{"compound": "orthorhombic KLaTi₂O₆", "space_group": "Imm2", "method": "LC-ωPBE", "calculated smallest direct gap [eV]": 9.004}
{"compound": "orthorhombic Ta₂O₅", "space_group": "Cmmm", "system": "at 6 GPa", "method": "hybrid DFT (HSE06)", "calculated smallest direct gap [eV]": 4.213, "experiment": "Ta2O5 (Amm2) at ambient pressure: band gap 4.0 eV (powder, diffuse reflectance)"}
{"compound": "Rb2LaScS4", "space_group": "P-3m1", "method": "HISS", "calculated smallest direct gap [eV]": 3.894}
{"compound": "orthorhombic CsH₂I", "space_group": "Pmmn", "system": "+0.8% biaxial strain parallel to (001)", "method": "hybrid DFT (HSE06)", "calculated smallest direct gap [eV]": 5.498}
{"compound": "monoclinic PdSeO₄", "space_group": "C2/c", "system": "under uniaxial strain of +1.2% in the [100] direction", "method": "hybrid DFT (HSE06)", "calculated smallest direct gap [eV]": 3.514}
{"compound": "trigonal CsCdBiCl₆", "space_group": "P312", "method": "r²SCAN+SOC", "calculated smallest direct gap [eV]": 3.356}
{"compound": "chalcopyrite BeSiN₂", "space_group": "I-42d", "method": "GLLB-SC", "calculated smallest direct gap [eV]": 6.098}
{"compound": "rhombohedral ordered In₀.₇₅Al₀.₂₅N", "space_group": "R3m", "method": "HISS", "calculated smallest direct gap [eV]": 1.932}
{"compound": "HfTi2Ru3Al6", "space_group": "Imm2", "method": "rev-vdW-DF2", "calculated smallest direct gap [eV]": 0.307}
{"compound": "monoclinic Pb₂Sn₂HgSe₅", "space_group": "Cm", "method": "r²SCANh", "calculated smallest direct gap [eV]": 1.057}
{"compound": "monoclinic LuScAu₂O₆", "space_group": "P2/m", "system": "+4.5% biaxial strain parallel to (100)", "method": "HISS", "calculated smallest direct gap [eV]": 2.350, "energy relative to the unstrained cell [meV/atom]": 61.96, "mean in-plane stress, positive in tension [GPa]": 15.56}
{"compound": "tetragonal YInGa₂N₄", "space_group": "I-4", "system": "-1.2% biaxial strain parallel to (001)", "method": "hybrid DFT (HSE06)", "calculated smallest direct gap [eV]": 2.726}
{"compound": "tetragonal MgCu₂GeTe₄", "space_group": "I-42m", "system": "at 6 GPa", "method": "hybrid DFT (HSE06)", "calculated smallest direct gap [eV]": 1.228}
{"compound": "AgGa4AlSe8", "space_group": "P-42m", "method": "CAM-B3LYP", "calculated smallest direct gap [eV]": 4.261}
{"compound": "orthorhombic Ge₂N₂O", "space_group": "Cmc2₁", "system": "under uniaxial strain of +3% in the [010] direction", "method": "revPBE0", "calculated smallest direct gap [eV]": 5.242}
{"compound": "Ag2Ga2GeO6", "space_group": "C2/m", "system": "at 3 GPa", "method": "AM05", "calculated smallest direct gap [eV]": 1.132}
{"compound": "MgHgGe2As4", "space_group": "I-4", "method": "r²SCANh", "calculated smallest direct gap [eV]": 0.799}
{"compound": "tetragonal ordered NaIn₀.₅Ga₀.₅S₂", "space_group": "I-4", "method": "AM05+SOC", "calculated smallest direct gap [eV]": 2.337}
{"compound": "rhombohedral ordered Sb₂S₁.₅Se₀.₅Te", "space_group": "R3m", "system": "applied [11-20]–[1-100] shear of +1.8%", "method": "HSE06+D3(BJ)", "calculated smallest direct gap [eV]": 0.462}
{"compound": "Mg3ZnO4", "space_group": "C2/m", "system": "+0.75% biaxial strain in the (100) plane", "method": "HSEsol", "calculated smallest direct gap [eV]": 5.378}
{"compound": "orthorhombic ordered Cs₀.₅Li₀.₅CuBr₂", "space_group": "I222", "method": "DFT-PBEsol", "calculated smallest direct gap [eV]": 2.801}
{"compound": "Sc2GaN3", "space_group": "I4/mmm", "system": "+1% biaxial strain in the (001) plane", "method": "mBJ", "calculated smallest direct gap [eV]": 1.537}
{"compound": "SrY2F8", "space_group": "C2/m", "system": "-1% uniaxial strain along [001]", "method": "LDA (VWN)", "calculated smallest direct gap [eV]": 6.999}
{"compound": "rhombohedral ordered In₀.₆Ga₀.₄P₀.₄Sb₀.₆", "space_group": "R3m", "system": "under uniaxial strain of +1% in the [0001] direction", "method": "B3PW91", "remark": "doubtful: the run may have ended in a false, metastable or unconverged electronic or spin state", "calculated smallest direct gap [eV]": 0.472}